Simulation summary

Calculations on Ga2AlAs3 (I-4m2) (+3% uniaxial strain along [110]) with DFT (PBE) yield an average transverse strain of -0.866 %.
Calculations on hcp Ru (P63/mmc) with DFT-LDA yield a volume of 13.1 A^3/atom. In the lab, it shows a volume of 13.57 Å³/atom (diffraction).
With PET-MAD-S 1.6 (machine-learned potential), we obtain for Hg4Se3Te (Cm) (remark: without LO-TO splitting) a top zone-centre optical mode of 170 cm^-1.
Calculations on La2NiO4 (Fmmm) (-2.4% biaxial strain in the (110) plane) with PET-OMat-S (machine-learned potential) yield a volume of 13.4 A^3/atom. Experimentally, unstrained La2NiO4 (Cmce) has a volume of 13.46 Å³/atom (diffraction).